DFT results

| Crystal | Symmetry | Case | Functional | Remark | Result | experimental value |
|---|---|---|---|---|---|---|
| Pd8Al7Ir | P1 | near configuration | HSE | doubtful: it includes the strain energy of another functional's geometry | interaction energy of the pair (negative for attraction) -0.970 eV | - |
| MgRh3In2 | P-3m1 | - | r²SCAN | - | density of states within about 0.4 eV of the Fermi level 0.282 states/eV per atom | - |
| Hf2Ru6C | Fm-3m | - | r²SCAN | - | volume 14.0 Å³/atom | - |
| BaO3 | Aea2 | - | GGA-PBEsol | - | calculated smallest direct gap 2.397 eV | - |
| NiCu4Al5(101) surface | P4/mmm | slab thickness = 11.6 Å | r2SCAN+rVV10 | - | work function 4.55 eV | - |
| Nb5Au | P-1 | - | r²SCAN | - | bulk modulus 184 GPa | - |
| NpFe2Si2(100) surface | I4/mmm | slab thickness = 7.8 Å | N12 | doubtful | work function 3.99 eV | - |
| Hf2Cr3Si | P63/mmc | Zr substituting for Hf, 1 in 12 | GGA-PBEsol | - | substitution energy 0.07 eV | - |
| lutetium tantalate | C2/m | sulfur atom occupying an oxygen lattice site (next to 1 Lu and 2 Ta), on 1 of 24 sublattice sites | HSE | - | substitution energy 4.07 eV | - |
| LaCe2Fe3Ge9 | Fmm2 | - | GGA-PBEsol | doubtful: the average over energy may be far from the value at the Fermi level itself, and can even change the other way | density of states within about 0.4 eV of the Fermi level 1.434 states/eV per atom | - |
| D019 Ti3In | P63/mmc | gold atom occupying an indium lattice site, on 1 of 6 sublattice sites | r²SCAN | - | lattice constant a 5.858 Å; lattice constant c 4.784 Å; mean distance from the doped site to its 12 nearest neighbours 2.913 Å; change in volume per atom -1.154 % | - |
| ScPd6Sn2(10-10) surface | P-62m | slab thickness = 12.9 Å | SevenNet-0 (machine-learned potential) | - | surface energy 1.00 J/m2 | - |
| MgHf2Ga9 | P4/mmm | tantalum atom occupying a hafnium lattice site, on 1 of 8 sublattice sites | GGA-PBEsol | - | density of states within about 0.4 eV of the Fermi level 0.390 states/eV per atom | - |
| Ca4Sb2N | I4/mmm | - | LDA | - | density of states within about 0.2 eV of the Fermi level 0.474 states/eV per atom | - |
| Zr5Mo(110) surface | P4/mmm | slab thickness = 9.3 Å | HSE | - | calculated band gap 0.00 eV | - |
| HfTi2VN4 | P4mm | zirconium atom occupying a titanium lattice site (site 1 of 2), on 1 of 8 sublattice sites | MACE-MPA-0 (machine-learned potential) | - | substitution energy 0.44 eV | - |
| CaY2InN | P4/mmm | hafnium atom occupying a calcium lattice site, doped with 16.7% hafnium | r²SCAN | - | density of states within about 0.4 eV of the Fermi level 0.267 states/eV per atom | - |
| Ta5Mn4Fe | P4/mmm | - | HSE | - | magnetic moment 0.08 μB/atom | - |
| Hf4ZnGaN2 | P-6m2 | neutral zinc monovacancy, 32-atom host supercell | r²SCAN | - | density of states within about 0.4 eV of the Fermi level 0.372 states/eV per atom | - |
| LiCu3TiTe4 | P-43m | - | HSE | - | calculated widest gap near the Fermi level 1.785 eV; calculated gap between filled and empty levels 1.785 eV | band gap = 1.34 eV (powder, diffuse reflectance) |
| RuAl3 | P42/mnm | - | r²SCAN | - | median energy of the optical transitions 3.114 eV | - |
| ordered Sr2.5Ca0.5Zn2(101) surface | P4/mmm | slab thickness = 11.3 Å | HSE | - | calculated band gap 0.00 eV | - |
| cubic UNi2Sn | - | - | GGA-PBEsol | - | volume 16.2 Å³/atom | volume = 17.05 Å³/atom (diffraction) |
| BeHg5Te6 | Cm | - | SevenNet-l3i5+D3(BJ) (machine-learned potential) | - | bulk modulus 42 GPa | - |